gamma-CuBr (#216) by GW (G0W0@PBE) => calculated min. direct gap 1.294 eV [experiment: band gap = 3.08 eV (γ, cubic, direct, at low temperature)]
CsAu (#221), (110) plane strained biaxially by +2.4% by WC => calculated min. direct gap 1.187 eV
orthorhombic CaCl2 (#58) by GW (G0W0@PBE) => calculated min. direct gap 8.641 eV [experiment: band gap = 10.5 eV (single crystal, XPS and quantum yield)]
wurtzite AlN (P63mc), -1% biaxial strain in the (0001) plane by LAK => calculated min. direct gap 5.579 eV [experiment: unstrained AlN (P63mc): band gap = 6.1 eV]
2H-LiNbS2 (P63/mmc), -1.5% uniaxial strain along [0001], other dimensions held by LDA => calculated min. direct gap 1.531 eV
3C-SiC (#216), uniaxially strained by +2% along [110] by HSE06 => calculated min. direct gap 5.566 eV [experiment: unstrained SiC (3C, F-43m): smallest direct gap = 5.8 eV (X5v-X1c critical point transition, assigned with band calculation, reflectivity)]
wurtzite BeO (#186), (0001) plane strained biaxially by -1% by GW (G0W0@PBEsol) => calculated min. direct gap 10.57 eV [experiment: unstrained BeO (P63mc): band gap = 10.59 eV (ground-state structure, not zinc-blende; at Γ)]
iron pyrite (FeS2) by PBE => calculated min. direct gap 0.455 eV
InGaN2 (R-3m), +3% uniaxial strain along [0001] by HSE06@PBE => calculated min. direct gap 1.578 eV [experiment: In0.5Ga0.5N (alloy, wurtzite, P63mc): band gap = 1.75 eV (film, 295 K, optical absorption)]
PtS (#131), [001] axis strained by +3%, remaining dimensions unchanged by PBEsol => calculated min. direct gap 0.256 eV [experiment: unstrained PtS (P42/mmc): optical gap = 1.4 eV (at an unstated temperature, by diffuse reflectance)]
Li2ZrN2 (#164), (0001) plane strained biaxially by -0.8% by HSE06@PBE => calculated min. direct gap 3.590 eV
GaBAs2 (#115), +2.4% (001) biaxial strain, out-of-plane dimension fixed by MS2 => calculated min. direct gap 0.933 eV
zinc-blende ZnS (F-43m), +1% uniaxial strain along [111] by PBEsol => calculated min. direct gap 2.038 eV [experiment: unstrained ZnS (β, F-43m): band gap = 3.6 eV (0 K)]
cubic AlAs, P = 1.5 GPa by HSE06 => calculated min. direct gap 3.039 eV [experiment: AlAs (cubic, F-43m) at ambient pressure: smallest direct gap = 2.95 eV]
ZrPtGe (#216) by GW (G0W0@PBE) => calculated min. direct gap 2.436 eV
antifluorite Rb2S (#225), P = 6 GPa by GW (G0W0@PBEsol) => calculated min. direct gap 4.732 eV
BN (F-43m), +3.6% uniaxial strain along [001] by HSE06@PBE => calculated min. direct gap 10.25 eV [experiment: BN (hexagonal (h-BN), P63/mmc): smallest direct gap = 6.45 eV (film, doped, 300 K, photocurrent excitation spectroscopy)]
InAlSb2 (#115), (001) plane strained biaxially by -0.75% by HSE06 => calculated min. direct gap 1.332 eV
GaAl3Sb4 (P-4m2) by PBE0@PBE => calculated min. direct gap 2.117 eV
wurtzite ZnTe (#186) by HSE06@PBE => calculated min. direct gap 2.226 eV [experiment: ZnTe (P63mc): band gap = 2.3 eV (nanostructure, micro-photoluminescence of single nanowires at room temperature)]
wurtzite AgI, P = 4 GPa by PBE => calculated min. direct gap 1.363 eV [experiment: AgI (wurtzite, P63mc) at ambient pressure: band gap = 2.8 eV (300 K)]
cubic Li3Sb by GW (G0W0@PBE) => calculated min. direct gap 3.258 eV [experiment: Li3Sb (Fm-3m): smallest direct gap = 3.1 eV (film, optical)]
rutile ZnF2 (P42/mnm), +3% biaxial strain in the (001) plane, other dimensions held by HSE06@PBE => calculated min. direct gap 6.097 eV [experiment: unstrained ZnF2 (P42/mnm): band gap = 7.0 eV]
MgCdZnS3 (P3m1) by PBE0@PBE => calculated min. direct gap 3.535 eV